According to DFT (r2SCAN), CsPd3HgS2 (R-3m) has a cell volume per atom of 27 Å3/atom. At the r²SCAN+rVV10 level, MgAsSe2I (C2/m) shows an E_f of -0.7 eV/atom. At the hybrid DFT (HSE06) level, Ba2Pb(BO3)2 (C2/m) shows a calculated energy band gap of 3.8 eV. According to DFT (r2SCAN), YbGa2Al2 (I4/mmm) has a ρph(77 K) from Ziman's formula with r2SCAN of 3.09 μΩ-cm, a temperature coefficient of resistivity (TCR) due to electron-phonon scattering at 300 K, calculated with r2SCAN of 0.36 % per K, a maximum-to-minimum directional resistivity ratio of 1.62 and a phonon-limited resistivity along the most conductive direction at 300 K of 16.21 μΩ-cm. According to r²SCAN+rVV10, LiGaBr4 (I-4) has a cell volume per atom of 30 Å3/atom. According to DFT (r2SCAN), NH4GaBr2 (P1) has a cell volume per atom of 17 Å3/atom. At the HSE06, of the electrons alone, at long wavelengths level, β-SbO2 shows a Δn of 0.155 and a RI of 2.125. In experiments on SbO2 (cervantite, Pna21), the refractive index is 2 (at 589 nm, single value listed). At the hybrid DFT (HSE06) level, CrSBr (F-43m) shows a calculated energy band gap of 2.3 eV. In experiments on CrSBr (Pmmn), the optical gap is 1.34 eV (295 K, exciton resonance from polarised reflectance). At the r²SCAN+rVV10 with independent particles and HSE06's gap, at long wavelengths level, Cs2CuSbCl6 (Fm-3m) shows a Δn(ω→0) in the IPA of 0.000 and a static refractive index in the independent-particle approximation of 2.25. According to DFT (r2SCAN), Ac2MgThO6 (P21/c) has a magnetization M of 0.0 μB/atom. According to r²SCAN+rVV10, Cr2SeSCl2 (Pmm2) has a calculated energy band gap of 0.8 eV. At the r²SCAN+rVV10 level, CsAuI2Br (I4/mmm) shows a DOS effective mass of electrons mde of 1.38 mₑ, a minimum directional electron effective mass of 0.13 mₑ, an interband spacing to the next-higher band at the electron band edge of 2.36 eV, a density of states effective mass of holes mdh of 0.84 mₑ, an effective hole mass mh* along the direction of smallest mass of 0.13 mₑ and a hole effective mass in the heaviest direction of 1.83 mₑ. At the DFT (r2SCAN) level, TbNi2Sn (Fm-3m) shows a cell volume per atom of 17 Å3/atom. At the DFT (r2SCAN) level, Rb3TbF6 (P21/c) shows a volumetric mass density of 4.20 g/cc and a formation energy ΔEcp relative to the most competing phases of 18 meV/atom. According to rev-vdW-DF2, Hf2AsTe4Br (Pmm2) has a cell volume per atom of 28 Å3/atom. According to DFT (PBEsol), HfGa5Al2B4 (P-3m1) (wavelength: 532, thickness: 10) has a C*ab of 2, an α_sol (flat surface) of 17 %, a T_vis (10 nm film) of 11 % and a width of the photon-energy range with indefinite permittivity of 0.00 eV. At the DFT (r2SCAN) level, InAl3(BO3)4 (R32) (temperature: 300) shows a LTC in the direction of easiest heat flow at 300 K from the phonon Boltzmann equation at the r2SCAN level of 10.61 W/mK, a lattice contribution to the thermal conductivity at 300 K (directional average, single isotope per element, r2SCAN + BTE) of 9.95 W/mK, a fractional four-phonon contribution to the inverse lifetime of heat-carrying phonons at 300 K from Boltzmann transport theory at the r2SCAN level of 4 %, a cutoff MFP giving half of the total lattice thermal conductivity at 300 K by the BTE with the r2SCAN meta-GGA of 25.8 nm, a r2SCAN phonon thermal conductivity in the a direction at 300 K from Boltzmann transport theory of 9.53 W/mK and a phonon thermal conductivity along b at 300 K from r²SCAN Boltzmann transport calculations of 9.53 W/mK. According to r²SCAN+rVV10, CsSnCl3 (Cmc21) has a volumetric mass density of 3.46 g/cc, a formation energy ΔEcp relative to the most competing phases of 31 meV/atom and a cohesive energy Ec of 3.33 eV/atom. When CsSnCl3 (monoclinic, P21/c) is measured, the density is 3.45 g/cm³ (single crystal, directly measured density). According to DFT (r2SCAN), YLF (LiYF4) has a relative coherence contribution to the lattice thermal conductivity at 300 K (BTE, r2SCAN) of 9 %, an anisotropy factor κ_lat(max)/κ_lat(min) at T = 300 K from the BTE with the r2SCAN meta-GGA of 1.32, a worst-direction phonon thermal conductivity kph at 300 K (Boltzmann transport, r2SCAN) of 5.15 W/mK, an average relative linewidth ⟨Γ/ω⟩ at 300 K from the r2SCAN phonon Boltzmann equation of 2.1 %, a LTC in the direction of easiest heat flow at 300 K from the phonon Boltzmann equation at the r2SCAN level of 6.77 W/mK and a lattice contribution to the thermal conductivity at 300 K (directional average, single isotope per element, r2SCAN + BTE) of 5.70 W/mK. At the DFT (r2SCAN) level, NiSc2N2 (I4/mmm) shows an E_f of -1.6 eV/atom. At the DFT (r2SCAN) level, YCuTe2 (P2/m) shows a me* of 0.27 mₑ. According to DFT (r2SCAN), NaTaS3 (Pnma) has a magnetization M of 0.0 μB/atom. At the hybrid DFT (HSE06) level, CaGaF5 (C2/c) shows a calculated energy band gap of 8.5 eV. According to DFT (r2SCAN), LiPdZn2 (Fm-3m) has a minimum over directions of the r2SCAN phonon-limited resistivity ρ at 300 K of 6.48 μΩ-cm, a resistivity ratio of the least conductive to the most conductive direction at the r2SCAN level of 1, a ρph(77 K) from Ziman's formula with r2SCAN of 1.22 μΩ-cm, a temperature coefficient of resistivity (TCR) due to electron-phonon scattering at 300 K, calculated with r2SCAN of 0.36 % per K, an electron mean free time in the Drude model at 300 K of 10.3 fs and a plasma energy ħω_p (r2SCAN) of 8.56 eV. At the r²SCAN+rVV10 with independent particles and G0W0's gap, at long wavelengths level, LiSrP (P4/nmm) (gap: G0W0, wavelength: 589, thickness: 100) shows a static refractive index in the independent-particle approximation of 2.58 and a Δn(ω→0) in the IPA of 0.031. According to DFT (r2SCAN), NaPdSb (F-43m) has a volumetric mass density of 6.32 g/cc, a formation energy ΔEcp relative to the most competing phases of 196 meV/atom, a cohesive energy Ec of 2.93 eV/atom and a DOS at the Fermi level of 0.55 per eV per atom. According to PBEsol, harmonic, chalcopyrite CdGeAs2 (I-42d) has a lowest Γ-point optical phonon frequency (PBEsol, negative if imaginary) of 41 cm^-1, a PBEsol maximum zone-center phonon frequency without the nonanalytic term of 259 cm^-1, a minimum phonon wavenumber over wave vectors that double the unit cell (DFT-PBEsol, negative when imaginary) of 37 cm^-1, a most negative phonon frequency (PBEsol, 0 if no imaginary modes) of 0 cm^-1, a PBEsol wavenumber of the highest phonon mode of 265 cm^-1 and a PBEsol mean phonon frequency ⟨ω⟩ of 155 cm^-1. Measurements on it find a highest zone-centre phonon of 273.7 cm⁻¹ (room-temperature micro-Raman). At the DFT (r2SCAN) level, CaBe2(PO4)2 (P21/c) shows a cell volume per atom of 11 Å3/atom. In the lab, it shows a volume of 10.96 Å³/atom (diffraction). At the hybrid DFT (HSE06) level, LaCuTeSe (P3m1) shows a calculated energy band gap of 1.8 eV. According to DFT (r2SCAN), ZrV2H6 (I4/mmm) (spin-paired calculation) has an E_f of -0.4 eV/atom. According to DFT (r2SCAN), AgZn2InSe4 (I-42m) has a cell volume per atom of 25 Å3/atom. At the r²SCAN+rVV10 level, Sr3Sc2O5I2 (I213) shows a volumetric mass density of 4.37 g/cc, a formation energy ΔEcp relative to the most competing phases of 146 meV/atom and a cohesive energy Ec of 5.65 eV/atom.